Bi2Mo2O9 (P21/c): calculated and measured properties

Static dielectric constant
- calculated, HSE06 hybrid DFT: 37.7
- calculated, BLYP: 41.2
- calculated, RPBE: 38.8
- calculated, DFT-LDA: 26.4
- calculated, DFT (PBE): 41.2
- calculated, r2SCAN+rVV10: 30.7
- calculated, r2SCAN+D4: 34.3
- expt.: 38 (ceramic, at microwave frequency)

Volume
- calculated, DFT (PBE): 15.51 Å³/atom
- calculated, SCAN: 14.73 Å³/atom
- calculated, vdW-DF-cx: 14.64 Å³/atom
- calculated, HSE06 hybrid DFT: 15.11 Å³/atom
- calculated, r2SCAN+rVV10: 14.52 Å³/atom
- calculated, HSEsol: 14.43 Å³/atom
- calculated, LAK: 15.36 Å³/atom
- calculated, DFT (PBEsol): 14.63 Å³/atom
- calculated, PBE0: 15.08 Å³/atom
- calculated, RPBE: 16.78 Å³/atom
- calculated, revPBE: 16.36 Å³/atom
- calculated, r2SCAN meta-GGA: 14.84 Å³/atom
- calculated, DFT-LDA: 14 Å³/atom
- calculated, MS2: 14.69 Å³/atom
- expt.: 14.81 Å³/atom (diffraction)

Band gap
- calculated, r2SCAN+D4: 3.01 eV
- calculated, r2SCAN meta-GGA: 3.03 eV
- calculated, DFT-LDA: 2.43 eV
- calculated, revTPSS: 2.70 eV
- calculated, DFT (PBE): 2.82 eV
- calculated, r2SCAN+rVV10: 2.90 eV
- calculated, PBE0: 4.71 eV
- calculated, optB88-vdW: 2.66 eV
- calculated, vdW-DF3-opt2: 2.61 eV
- calculated, r2SCAN+rVV10, corrected for spin-orbit coupling: 2.69 eV
- calculated, DFT (PBEsol): 2.60 eV
- calculated, HSE06 hybrid DFT: 4.01 eV
- calculated, MS2: 2.78 eV
- calculated, revPBE: 2.99 eV
- expt.: 3.1 eV
- expt.: 2.7 eV (optical gap, direct transition assumed, diffuse reflectance Tauc plot)